First-principles data

cubic LaCoO3 (space group Pm-3m)
functional: AM05
volume: 10.8 Å³/atom
lab value: volume 11.15 Å³/atom (diffraction)

MgCd4O5 (space group Cm), at 10 GPa
functional: PET-OMAD-S+D3(BJ) (machine-learned potential)
volume: 13.8 Å³/atom

Au2Ga3Al3 (space group P-4m2, #115)
functional: PET-MAD-S 1.6 (machine-learned potential)
volume: 16.1 Å³/atom

CdHg4S5 (space group R3m, #160), -1.6% (0001) biaxial strain
functional: PBEsol
volume: 24.8 Å³/atom

Hf3GeO8 (space group Pm-3m, #221)
functional: PBEsol
volume: 10.3 Å³/atom

m-Li2ZrO3, +3% (001) biaxial strain
functional: PBE
volume: 10.9 Å³/atom

CdHgS2 (space group R3m), +1% uniaxial strain along [11-20]
functional: WC
volume: 24.8 Å³/atom

Zr10AlPb6Sn (space group P-31m, #162)
functional: TPSS
volume: 22.5 Å³/atom

Pb2TeO5 (space group C2/m, #12)
functional: PBE
volume: 18.9 Å³/atom
lab value: Pb2TeO5 (Cc): volume 14.62 Å³/atom (diffraction)

tsumoite (BiTe), +1.6% (0001) biaxial strain
functional: GFN1-xTB (tight binding)
volume: 31.2 Å³/atom
lab value: unstrained BiTe (P-3m1): volume 33.89 Å³/atom (diffraction)

BiFeO3 (space group R3m, #160)
functional: revTPSS
volume: 12.8 Å³/atom
lab value: BiFeO3 (R3c): volume 12.40 Å³/atom (10 K, diffraction)

Mn5CdTe (space group P4/mmm, #123)
functional: MACE-MPA-0 (machine-learned potential)
volume: 16.8 Å³/atom

AgNiAsBr (space group R3m, #160), at p = 3 GPa
functional: MACE-MPA-0 (machine-learned potential)
volume: 19.7 Å³/atom

YScSi2O7 (space group C2, #5), +2% (010) biaxial strain
functional: PBEsol
volume: 12.3 Å³/atom

TaW2 (space group Fmmm, #69), [001] axis strained uniaxially by +2.4%
functional: EAM (force field)
volume: 16.6 Å³/atom

face-centered cubic Au
functional: LDA
volume: 16.7 Å³/atom
lab value: volume 16.88 Å³/atom (293 K, diffraction)

Ba3Cd2As4 (space group C2/m, #12), [010] axis strained uniaxially by -2.4%
functional: PBE
volume: 30.4 Å³/atom
lab value: unstrained Ba3Cd2As4 (C2/m): volume 29.56 Å³/atom (296 K, diffraction)

Mg2Cd3HgTe6 (space group Cm, #8), +2% (100) biaxial strain
functional: PBE
volume: 36.2 Å³/atom

MnCoPdNi (space group Pmmm, #47), -0.5% (001) biaxial strain
functional: MACE-MPA-0 (machine-learned potential)
volume: 12.8 Å³/atom

MnTe (space group Cmc2_1, #36)
functional: PBEsol
volume: 29.0 Å³/atom
lab value: MnTe (P63/mmc): volume 25.70 Å³/atom (300 K, diffraction)

TiNb (space group R-3m, #166), at p = 2.5 GPa
functional: PBE
volume: 17.7 Å³/atom

Nb8As3P5 (space group Cm, #8), +1% (001) biaxial strain
functional: PBEsol
volume: 16.3 Å³/atom

Sc2InN3 (space group P4/mmm, #123), [001] axis strained uniaxially by +3%
functional: PBEsol
volume: 11.8 Å³/atom

MoRuSi (space group F-43m)
functional: LDA
volume: 15.6 Å³/atom

NaMnAs (space group P4/nmm, #129)
functional: PBEsol
volume: 19.0 Å³/atom
lab value: volume 20.87 Å³/atom (diffraction)

RhCo6Ni5 (space group P3m1, #156)
functional: PET-OMat-S (machine-learned potential)
volume: 11.2 Å³/atom

rock-salt PbTe (space group Fm-3m, #225), [001] axis strained uniaxially by +2%
functional: PBE
volume: 36.1 Å³/atom
lab value: unstrained PbTe (Fm-3m): volume 33.73 Å³/atom (diffraction)

InGa2Sb3 (space group I-4m2, #119)
functional: PBE
volume: 32.5 Å³/atom

Mg2BrCl3 (space group Pm, #6)
functional: MACE-MPA-0+D3(BJ) (machine-learned potential)
volume: 23.3 Å³/atom

W4S3Se5 (space group P3m1, #156), +3% (0001) biaxial strain
functional: GFN1-xTB (tight binding)
volume: 19.0 Å³/atom

CsHgBr3 (space group P63/mmc)
functional: PET-OMat-S (machine-learned potential)
volume: 38.4 Å³/atom
lab value: CsHgBr3 (P32): volume 37.04 Å³/atom (296 K, diffraction)

In3Ga2AlN6 (space group P3m1, #156)
functional: PBEsol
volume: 13.2 Å³/atom